Calculated properties

| formula | space group | system | theory | remark | result | experiment |
|---|---|---|---|---|---|---|
| Nb<sub>2</sub>MoB<sub>2</sub> | P4/mbm | (110) surface plane | r²SCAN | - | γ<sub>surf</sub> 3.53 J m-2 | - |
| Nb5GeB2 | I4/mcm | spin-orbit: if heavy | r²SCAN | - | ω<sub>log</sub> (r2SCAN, with any SOC correction) 25.8 meV; product λ⟨ω²⟩ of EPC constant and mean square phonon frequency in r2SCAN, with any SOC correction 240 meV² | - |
| Bi2Ir2O7 | Fd-3m | (331) surface | r²SCAN | - | γ<sub>surf</sub> 1.17 J m-2 | - |
| Li<sub>4</sub>TeO<sub>5</sub> | P-1 | - | DD-r2SCANH with spin-orbit coupling | - | computed energy gap 6.67 eV | - |
| ordered AlAs<sub>0.5</sub>P<sub>0.5</sub> | R3m | - | r²SCAN | - | computed energy gap 1.74 eV | - |
| KBa<sub>4</sub>O<sub>5</sub> | Immm | (105) surface plane | r2SCAN+rVV10 | - | γ<sub>surf</sub> 0.47 J m-2 | - |
| Ge-III | - | - | r²SCAN | - | formation enthalpy 0.18 eV per atom | - |
| SrCa<sub>2</sub>WN<sub>4</sub> | Pbca | - | HSE | - | computed lowest direct bandgap 3.73 eV; computed band-gap energy (incl. SOC) 3.70 eV; theoretical density 5.07 g/cm3; decomposition energy ΔE<sub>d</sub> (compound minus competing phases) -3 meV per atom | - |
| Ti3GeN2 | P63/mmc | - | GGA-PBEsol | - | line resistivity at 8 nm linewidth and 300 K (square cross-section) 49.0 μΩ-cm | - |
| orthorhombic MgSnN<sub>2</sub> | - | - | HSE | - | computed lowest direct bandgap 2.30 eV | MgSnN2 (alloy, Fm-3m): band gap 2.3 eV |
| Sc<sub>5</sub>GeTe<sub>4</sub> | I4/m | (001) surface plane | r²SCAN | - | electron work function 3.38 eV | - |
| NaGaP | P-3m1 | - | r²SCAN | - | total magnetic moment per atom 0.00 μ_B/atom | - |
| Sc<sub>4</sub>RhAl<sub>3</sub> | Im-3m | - | r²SCAN | - | total magnetic moment per atom 0.00 μ_B/atom | - |
| Cs<sub>3</sub>AuSn<sub>4</sub> | Pmmn | - | r²SCAN | - | average volume per atom 43.9 Å³/atom | - |
| Cu<sub>3</sub>Ga<sub>3</sub>SiSe<sub>8</sub> | P-4 | - | HSE | - | computed lowest direct bandgap 1.99 eV; theoretical density 5.15 g/cm3; decomposition energy ΔE<sub>d</sub> (compound minus competing phases) 10 meV per atom | - |
| NaCuSe2 | P21/c | temperature: 600, bands: hse06, carriers: electrons, doping: 19 | phonons at Γ and the response to a field (r2SCAN+rVV10) | - | static dielectric constant ε<sub>s</sub> (AMSET input) 16.2; ħω_po 15 meV | - |
| NaAl<sub>6</sub>Sb<sub>7</sub>Te<sub>8</sub>Cl<sub>24</sub> | P1 | - | r2SCAN+rVV10 | - | theoretical density 3.51 g/cm3; decomposition energy ΔE<sub>d</sub> (compound minus competing phases) 4 meV per atom; cohesion energy 3.32 eV per atom | NaAl6Sb7Te8Cl24 (triclinic): density 3.43 g/cm³ (293 K, calculated from X-ray cell) |
| Li<sub>4</sub>Ni(AsO<sub>4</sub>)<sub>2</sub> | P2<sub>1</sub>/c | - | r2SCAN+U | the magnetic order is undecided | largest atomic magnetic moment 1.68 Bohr magnetons; saturation magnetisation μ_0M_s 0.13 T; energy advantage of parallel spin alignment over the best alternative arrangement 0.0 meV per magnetic atom | - |
| Bi<sub>3</sub>AsS<sub>3</sub> | P2<sub>1</sub>/m | - | HSE | without spin-orbit coupling | computed energy gap 0.69 eV | - |
| ordered Hf<sub>0.5</sub>Zr<sub>1.5</sub>C | R-3m | - | r²SCAN | - | theoretical density 7.66 g/cm3; decomposition energy ΔE<sub>d</sub> (compound minus competing phases) 7 meV per atom; cohesion energy 7.20 eV per atom; N(E<sub>F</sub>) 0.30 per eV per atom | - |
| W<sub>5</sub>Si<sub>3</sub> | I4/mcm | (110) surface plane | r²SCAN | - | electron work function 4.80 eV | - |
| Co<sub>8</sub>Ge | I4/mmm | - | GGA-PBEsol | - | largest atomic magnetic moment 1.46 Bohr magnetons; saturation magnetisation μ_0M_s 1.36 T; absolute spin polarisation at the Fermi level 57 %; energy advantage of parallel spin alignment over the best alternative arrangement 87 meV per magnetic atom | - |
| LiSnS<sub>2</sub> | R-3m | - | r2SCAN+rVV10 | - | total magnetic moment per atom 0.00 μ_B/atom | - |
| Li<sub>2</sub>PtGa | F-43m | - | Eliashberg theory (on r2SCAN's linear response, with PBEsol's spin-orbit correction) | - | product λ⟨ω²⟩ of EPC constant and mean square phonon frequency in r2SCAN, with any SOC correction 216 meV²; logarithmic average phonon frequency ω<sub>log</sub> 13.3 meV | - |
| Ag2HgSiSe2S2 | C2 | - | G0W0 from r2SCAN (with r2SCAN's spin-orbit coupling added) | - | computed smallest direct gap from G0W0 with spin-orbit coupling 1.45 eV; computed difference between the direct and fundamental band gaps (G0W0+SOC) 0.14 eV | - |
| CaCu5-type LaNi<sub>5</sub> | P6/mmm | (21-30) surface plane | r²SCAN | - | γ<sub>surf</sub> 1.91 J m-2 | - |
| Ba<sub>3</sub>TeO<sub>4</sub>Br<sub>2</sub> | Amm2 | (110) surface plane | r²SCAN | - | γ<sub>surf</sub> 0.62 J m-2 | - |
| MoRu<sub>3</sub> | P-6m2 | - | r²SCAN | - | electrical resistivity due to phonon scattering at room temperature in the direction of highest conductivity (r²SCAN plus any spin-orbit coupling correction) 16.07 μΩ-cm | - |
| RbAuTe | P6<sub>3</sub>/mmc | - | r2SCAN+rVV10 | - | average volume per atom 32.9 Å³/atom | volume 32.81 Å³/atom (diffraction) |
| Ca<sub>2</sub>Pd<sub>3</sub> | Immm | (103) surface plane | r2SCAN+rVV10 | - | γ<sub>surf</sub> 1.20 J m-2 | - |
| BaSr3O4 | Pm-3m | - | r²SCAN | - | total magnetic moment per atom 0.00 μ_B/atom | - |
| Sc<sub>8</sub>N<sub>5</sub> | R-3m | - | r²SCAN | - | r2SCAN resistivity of a square wire of width 8 nm at room temperature, including any spin-orbit correction 36.6 μΩ-cm; Drude transport lifetime τ<sub>tr</sub> at room temperature 15.0 fs; Ziman resistivity ρ<sub>e</sub>-ph at T = 77 K (r²SCAN plus SOC correction, if any) 1.99 μΩ-cm; r2SCAN plasma frequency 3.06 eV; temperature coefficient of the phonon-limited resistivity at room temperature (r2SCAN, with any spin-orbit correction) 0.451 % per K; resistivity anisotropy ρ<sub>max</sub>/ρ<sub>min</sub> (r2SCAN, with any spin-orbit correction) 9.85 | - |